How well do first-principles methods describe BBr3 (P63/m)?

Density
- calculated, HSE06+D3: 2.986 g/cm³
- calculated, DFT (r2SCAN): 3.541 g/cm³
- calculated, r²SCAN+D4: 3.36 g/cm³
- calculated, r²SCAN+rVV10: 3.5 g/cm³
- lab: 3.41 g/cm³ (hexagonal, calculated from crystal structure)

Lattice constant a
- calculated, HSE06+D3: 6.669 Å
- calculated, DFT (r2SCAN): 9.292 Å
- lab: 6.406 Å (BCl3 type, 90 K)

Lattice constant c
- calculated, HSE06+D3: 7.234 Å
- calculated, DFT (r2SCAN): 3.142 Å
- lab: 6.864 Å (BCl3 type, 90 K)

Volume
- calculated, PBEsol+D3: 28.11 Å³/atom
- calculated, HSE06+D3: 34.83 Å³/atom
- calculated, r²SCAN+D3(BJ): 30.63 Å³/atom
- calculated, rVV10: 29.42 Å³/atom
- calculated, PET-OMAD-S+D3(BJ) (machine-learned potential): 27.51 Å³/atom
- calculated, r²SCAN+rVV10: 29.7 Å³/atom
- calculated, vdW-DF-cx: 27.41 Å³/atom
- calculated, DFT (r2SCAN): 29.37 Å³/atom
- calculated, r²SCAN+D4: 30.98 Å³/atom
- lab: 30.65 Å³/atom (diffraction)